First-principles data

r2SCAN run on InSc3N4 [No. 221], -1% [111] uniaxial strain finished: elastic strain energy = 1.563 meV atom⁻¹, axial stress under uniaxial loading (tensile positive) = -3.763 GPa
rSCAN run on CeMg2Si2-type Pd2BaAs2 finished: electronic DOS in a window of about ±0.2 eV centered on the Fermi energy = 0.330 states/eV per atom
PBEsol run on Ga4Ag4ScZr3 [No. 12] finished: longitudinal sound speed in the polycrystalline material = 4.823 km s⁻¹, polycrystalline shear wave velocity = 2.626 km s⁻¹, elastic-constant Debye temperature T_D = 334.1 K
r2SCAN run on RhTiSc [No. 129] finished: density = 6.117 g/cm³, mean distance to the closest neighbouring atom = 2.703 Å, a-axis length = 3.064 Å, c = 11.32 Å, Rh-site bond length averaged over the 13 nearest neighbours = 2.873 Å
r2SCAN+D3(BJ)-ATM run on ZnV2N [No. 166] finished: enthalpy of formation = -0.75 eV per atom
PBEsol run on Pb3Mg2S3Se2 [No. 166] finished: elastic-constant Debye temperature T_D = 254.6 K
r2SCAN+SOC run on Ta3Mo3Al2C4 [P-3m1] finished: V/N = 12.8 A^3/atom
RPA@r2SCAN run on K2Tl2Se3S [Fmm2] finished: mixing energy relative to KTlSe2 and KTlS2 in the I4/mcm structure = 7.665 meV atom⁻¹
LDA run on SnZnCu2S4 [No. 82] finished: V/N = 18.9 A^3/atom; vs experiment: volume = 20.02 Å³/atom (293 K, diffraction)
LDA run on AlPd2Y [No. 194], under an applied pressure of 12 GPa finished: electronic DOS in a window of about ±0.2 eV centered on the Fermi energy = 0.530 states/eV per atom
PBEsol run on MgPrZn [P-62m] finished: enthalpy of formation = -0.14 eV per atom
r2SCAN run on ZnPdLa2As2O2 [No. 115] (remark: without LO-TO splitting) finished: top zone-centre optical mode = 419 1/cm
MACE-MPA-0 (machine-learned potential) run on CsInS2 [I-4m2] (remark: without LO-TO splitting) finished: top zone-centre optical mode = 256 1/cm
r2SCAN run on TaNaK2O8 [No. 121] finished: average electron effective mass = 1.44 m0
PBEsol run on Ba2SrZn [P4mm] finished: V/N = 42.6 A^3/atom
r2SCAN run on VAg3Te4 [No. 215] (remark: doubtful) finished: average electron effective mass = 3.16 m0
DD-r2SCANH+SOC run on AlGaB3N5 [No. 160], under an applied pressure of 20 GPa finished: computed electronic band gap = 4.15 eV
HSE06 run on Ga3B4P7 [No. 119] (remark: without LO-TO splitting) finished: top zone-centre optical mode = 739 1/cm
HSE06 run on Nb3Mo5 [Cmmm] finished: enthalpy of formation = -0.13 eV per atom
HISS run on GaAuTe2 [No. 122] finished: computed electronic band gap = 0.69 eV
PBEsol run on Sn2Nb2O7 [C2/m] finished: enthalpy of formation = -2.16 eV per atom
PBEsol run on Zn2La3Ge [No. 65] finished: longitudinal sound speed in the polycrystalline material = 3.456 km s⁻¹, polycrystalline shear wave velocity = 1.656 km s⁻¹, elastic-constant Debye temperature T_D = 189.1 K
r2SCAN+D4 run on Sr4As2ClBr [No. 10] finished: mean high-frequency relative permittivity = 5.050, mean long-wavelength refractive index = 2.247
HSEsol run on Mo3TiCN3 [No. 221] finished: V/N = 9.6 A^3/atom
optB86b-vdW+U run on Bi2ZnTe [No. 160] finished: V/N = 33.7 A^3/atom
MACE-MPA-0 (machine-learned potential) run on Ga3AlMg2O8 [No. 166] finished: enthalpy of formation = -2.49 eV per atom
r2SCAN run on YCuSnSe2S [Cc], -1.2% biaxial strain in the (100) plane finished: low-frequency dielectric constant = 20.7
PBEsol run on ZnAg2GeTe4 [No. 121] finished: electronic DOS in a window of about ±0.2 eV centered on the Fermi energy = 0.133 states/eV per atom
HSE06 run on CsK2I3 [P-3m1] finished: V/N = 49.9 A^3/atom
HSE06 run on Ag2FeVS4 [Amm2] (remark: not the ground state) finished: enthalpy of formation = -0.63 eV per atom
HISS run on Zn3VNb2Ti6 [No. 65], (001) biaxial strain, ε = -1.2% finished: computed electronic band gap = 0.00 eV
HSE06 run on ZnPdLaGe2 [No. 119], (110) biaxial strain, ε = -2% (remark: without LO-TO splitting) finished: top zone-centre optical mode = 247 1/cm